Computed values

When antiperovskite Cr₃PtN (ferromagnetically ordered) is calculated with GGA-PBE, the formation energy is -0.31 eV/atom.
When cubic Laves phase SrPd₂ [Fd3̄m] is calculated with r²SCAN, the lowest optical phonon at the zone centre (negative if imaginary) is 80.53 cm⁻¹.
We ran GGA-PBEsol on LiAl [Fd-3m] (on the lattice of LiGa) (remark: doubtful) and found that its mean distance to the nearest neighbour is 2.664 Å and its mean distance from the Al site to its 8 nearest neighbours is 2.664 Å.
When the copper zinc oxide CuZnO₂ [P3m1] is calculated with GGA-PBE, the volume is 12.1 Å³/atom.
We ran PET-OMAD-S (machine-learned potential) on LiBiTi2O6 [R3] (+3% biaxial strain in the (0001) plane) and found that its volume is 11.8 Å³/atom.
When ordered CsTa₀.₅Nb₀.₅O₃ [Pmm2] is calculated with MACE-MPA-0 (machine-learned potential) (remark: without LO-TO splitting), the highest zone-center phonon frequency is 808 cm-1.
We ran GGA-PBEsol on Al3PAsSb [P3m1] and found that its hole mass (harmonic mean over directions) is 0.247 m_e, its shear modulus (Hill average) is 36.39 GPa, its Young's modulus (Hill average) is 92.60 GPa, its elastic constant C11 is 122.3 GPa and its elastic constant C12 is 42.43 GPa.
We ran PET-OMat-S (machine-learned potential) on NiSi2 [Fm-3m] (+3.6% shear strain between [001] and [110]) and found that its lowest optical phonon at the zone centre (negative if imaginary) is 280.6 cm⁻¹.
When nickel monosilicide [Pmmn] ((001) in-plane biaxial strain of +0.75%) is calculated with PET-OMat-S (machine-learned potential), the volume is 11.7 Å³/atom. Experimentally, unstrained NiSi (Pnma) has a volume of 12.09 Å³/atom (diffraction).
We ran PBE+D3(BJ) on CdCaAsCl [P6̄m2] and found that its density is 3.879 g/cm³, its mean distance to the nearest neighbour is 2.685 Å, its lattice constant a is 4.650 Å, its lattice constant c is 6.009 Å and its mean distance from the Ca site to its first shell of neighbours is 2.685 Å.
When Fe₇Pt intermetallic [Cmmm] (with the lattice vectors of Fe₇Co) is calculated with GGA-PBE, the mean distance to the nearest neighbour is 2.409 Å and the mean distance from the Pt site to its 8 nearest neighbours is 2.536 Å.
When the titanium aluminum carbide Ti₃Al₃C₅ [P6₃/mmc] (at 5 GPa) is calculated with GGA-PBEsol, the lattice constant a is 3.182 Å, the lattice constant c is 25.79 Å, the density is 4.179 g/cm³, the mean distance to the nearest neighbour is 2.032 Å and the mean distance from the Ti site to its 6 nearest neighbours is 2.217 Å.
We ran LDA on ordered Ta₀.₄Nb₀.₆N [R3̄m] and found that its density of states within about 0.2 eV of the Fermi level is 0.462 states/eV per atom.
When TiGeO₄ [Cmmm] ((010) in-plane biaxial strain of +0.5%) is calculated with r²SCAN, the calculated smallest direct gap is 1.692 eV.
When GeSi₂O₆ [C222] ((100) in-plane biaxial strain of +3.6%) is calculated with rigid-ion Morse (force field), the energy relative to the unstrained cell is 23.25 meV/atom and the mean in-plane stress, positive in tension is 6.960 GPa.
We ran GGA-PBE on the lanthanum titanium aluminum oxide LaTiAl₂O₆ [R32] (with the lattice vectors of LaYAl₂O₆) and found that its net magnetic moment is 0.10 μB/atom.
When MoSiC₂ [P3m1] is calculated with GGA-PBEsol, the volume is 11.5 Å³/atom.
When aluminum nitride [P6₃/mmc] is calculated with r²SCAN, the calculated band gap is 2.34 eV. When AlN (adamantine, P63mc) is measured, the band gap is 6.2 eV (300 K).
We ran rigid-ion Morse (force field) on rhombohedral barium titanium oxide [R3m] ((101̄0) in-plane biaxial strain of -0.8%) (remark: doubtful) and found that its energy relative to the unstrained cell is 1.699 meV/atom and its mean in-plane stress, positive in tension is -2.679 GPa.
We ran PBE+U on CoB₂SnO₆ [R3̄] and found that its formation energy is -2.33 eV/atom.
We ran LDA on Ga3AsSb2 [I-4m2] and found that its lattice constant a is 4.188 Å, its lattice constant c is 17.66 Å, its density is 5.657 g/cm³, its mean distance to the nearest neighbour is 2.543 Å, its shortest distance from As to its first shell of neighbours is 2.489 Å and its longest distance from As to its first shell of neighbours is 2.489 Å.
When paraelectric hexagonal YMO [P6₃/mmc] (without spin polarization) is calculated with GGA-PBEsol, the volume is 11.7 Å³/atom. Experimentally, YMnO3 (P63cm) has a volume of 12.49 Å³/atom (diffraction).
When the magnesium zinc oxide Mg₂ZnO₃ [P3̄m1] ((112̄0) in-plane biaxial strain of +0.5%) is calculated with GGA-PBEsol, the mean electron effective mass is 0.30 m_e.
When SrHfFe₂Ga₁₀ intermetallic [Pmmm] is calculated with MACE-MPA-0 (machine-learned potential), the lowest optical phonon at the zone centre (negative if imaginary) is 42.51 cm⁻¹.
When Be₃Zn₃S₄Se₂ [Cm] (+0.5% uniaxial deformation along [001]) is calculated with GGA-PBE, the hole mass (harmonic mean over directions) is 0.426 m_e, the energy relative to the unstrained cell is 0.139 meV/atom and the uniaxial stress, positive in tension is 0.575 GPa.
We ran MACE-MPA-0 (machine-learned potential) on the strontium lead zirconium oxide SrPbZr₂O₆ [Pmm2] (at 2.5 GPa) and found that its volume is 14.8 Å³/atom.
We ran PBE+D3(BJ) on MoReS₂Te₂ [P3m1] (-1.6% uniaxial deformation along [0001]) and found that its mean transverse strain is 0.236 %.
We ran GGA-PBE on the niobium tungsten chromium nitride NbW₃CrN₅ [P3m1] ((0001) in-plane biaxial strain of -1%) and found that its lattice constant a is 2.843 Å, its lattice constant c is 14.22 Å, its density is 12.78 g/cm³, its mean distance to the nearest neighbour is 2.151 Å, its shortest distance from W to its first shell of neighbours is 2.148 Å and its longest distance from W to its first shell of neighbours is 2.223 Å.
When ordered In₀.₈Ga₀.₂As₀.₂Sb₀.₈ [R3̄m] (at 0.5 GPa) is calculated with r²SCAN, the volume is 26.0 Å³/atom.
We ran PET-OMAD-S+D3(BJ) (machine-learned potential) on Mo4S4Se3Te [P3m1] and found that its bulk modulus is 75 GPa.
When CaMn2As2 [P-3m1] (+2% biaxial strain in the (0001) plane, other dimensions held) is calculated with GGA-PBEsol, the largest spin moment on one atom is 3.604 μB.
We ran r²SCAN on zirconium disilicide [I4/mmm] and found that its formation energy is -0.35 eV/atom. Measurements on ZrSi2 (Cmcm) find a formation enthalpy of -162 kJ/mol.